Computed values

At the DFT code (PBEsol) level, Si: the Si(001) surface with 1 C, 2 Si and 2 H added, structure 4456b7 shows an E − E$_{initial}$ of -3.37 eV.
According to r²SCAN, LaCuSi [P6$_{3}$/mmc] has an average volume per atom of 21 Å3/atom. As measured, it has a volume of 21.41 Å³/atom (diffraction).
At the GGA-PBE level, CrB-type LaGa shows a magnetization M of 0.0 Bohr magnetons per atom.
According to r2SCAN+rVV10, CsSn2I5 [I4/mcm] has an average volume per atom of 41 Å3/atom.
At the GGA-PBEsol level, CaRu3B2 [P6/mmm] shows a crystal density of 7.83 g/cm3 and a D(E$_{F}$) of 1.00 per eV per atom.
At the r²SCAN level, interstitial Na in Na4MgMo3O12 [Ia-3] shows a binding energy of a single interstitial Na atom of -0.07 eV, a voltage for inserting one sodium atom of -0.07 V, a relaxation volume Ω$_{rel}$ of an interstitial sodium atom of 7.3 Å^3, a change in the cell's net magnetic moment due to a single sodium interstitial of 1 μ_B and an initial Na insertion voltage of -0.07 V.
At the r²SCAN level, YFe$_{2}$B$_{2}$ [I4/mmm] (remark: the magnetic order is undecided) shows a magnetization M of 0.6 Bohr magnetons per atom.
According to HSE06 defect energies in mass action, aluminum-doped 4H-SiC with a doping concentration of 10^18.35 cm⁻³, annealed at 1600 °C after growth at 1600 °C, an anion share of 1 and a hydrogen pressure of 10^−4 bar (remark: hydrogen from H2 or its compound with the anion, whichever gives it the lower chemical potential) has a common logarithm of the number of holes per cubic centimeter of 17.30, a compensating charge density (log10 of the value in cm⁻³) of 12.67, a log₁₀ of the solubility C$_{sol}$ in cm⁻³ of 19.47 and a thermodynamic supersaturation of -0.790 eV.
According to r²SCAN, Rb$_{2}$Sn$_{2}$O$_{3}$ [Cmcm] has a crystal density of 4.65 g/cm3, a decomposition energy ΔE$_{d}$ (compound minus competing phases) of -62 meV/atom and a cohesive energy per atom of 3.93 eV atom⁻¹.
At the r²SCAN level, orthorhombic NaTaO3 [Pnma] shows a stabilisation energy of the self-trapped hole relative to the delocalised hole of 0.58 eV and a hole polaron level depth (ε$_{pol}$ − E$_{VBM}$) of 1.81 eV.
According to r²SCAN, Y$_{3}$CNF$_{2}$ [R-3m] has a crystal density of 5.31 g/cm3, a decomposition energy ΔE$_{d}$ (compound minus competing phases) of 38 meV/atom and a cohesive energy per atom of 6.24 eV atom⁻¹.
According to r²SCAN, EuRu2As2 [I4/mmm] has an E$_{form}$ of -0.8 eV atom⁻¹.
At the r²SCAN level, a TiFeOsSi(111) slab [F-43m] (NM calculation) (remark: may be polar) shows a specific surface energy of 3.2 J/m2.
At the r²SCAN level, Lu$_{2}$SF$_{4}$ [P4/mbm] shows an E$_{form}$ of -3.9 eV atom⁻¹.
At the r²SCAN level, a Hf$_{2}$Ir(211) slab [I4/mcm] shows a specific surface energy of 2.1 J/m2.
At the r²SCAN level, Nd2Ni4GeP3 [P4mm] shows a crystal density of 7.52 g/cm3, a decomposition energy ΔE$_{d}$ (compound minus competing phases) of 12 meV/atom and a D(E$_{F}$) of 0.40 per eV per atom.
At the r²SCAN level, a V$_\text{Cd}^{×}$ center in chalcopyrite cadmium silicon diarsenide [I-42d] shows a change in total supercell magnetisation on introducing a vacancy of 0.00 μ_B.
At the VASP (PBEsol with hybrid band edges) level, ZnTe with dopant densities of 10^18.3 cm⁻³ for P and 10^17 cm⁻³ for Cl after growth at 625 °C with anion share 0.8 shows a common logarithm of the number of holes per cubic centimeter of 18.12, a log₁₀ of the solubility C$_{sol}$ in cm⁻³ of 17.76 and a thermodynamic supersaturation of 0.197 eV.
According to r2SCAN+rVV10, a BaNiTeO$_{6}$(0001) slab [P312] (NM calculation) has a valence band maximum below the vacuum level of 3.6 eV.
According to r²SCAN, PrCoSb$_{2}$ [P4/nmm] (remark: 4f moments left out) has a magnetization M of 0.0 Bohr magnetons per atom.
At the r²SCAN level, CaNb$_{3}$O$_{3}$ [Pm-3m] shows a crystal density of 6.94 g/cm3, a decomposition energy ΔE$_{d}$ (compound minus competing phases) of 444 meV/atom, a cohesive energy per atom of 6.09 eV atom⁻¹ and a D(E$_{F}$) of 0.66 per eV per atom.
According to r²SCAN, LaCuSn [P6$_{3}$/mmc] has a crystal density of 7.06 g/cm3, a decomposition energy ΔE$_{d}$ (compound minus competing phases) of -49 meV/atom, a cohesive energy per atom of 4.35 eV atom⁻¹ and a D(E$_{F}$) of 0.16 per eV per atom.
At the r2SCAN+rVV10 level, La$_{2}$Ni$_{2}$As [Cmcm] shows a maximum atomic magnetic moment μ$_{max}$ of 0.14 μ_B, a net magnetization of 0.06 T, an absolute DOS spin polarization at E$_{F}$ of 4 % and an energy gain of the FM state over the most stable alternative spin configuration of 13 meV per magnetic atom.
According to r²SCAN, sodium tetrathioarsenate [R3c] has a magnetization M of 0.0 Bohr magnetons per atom.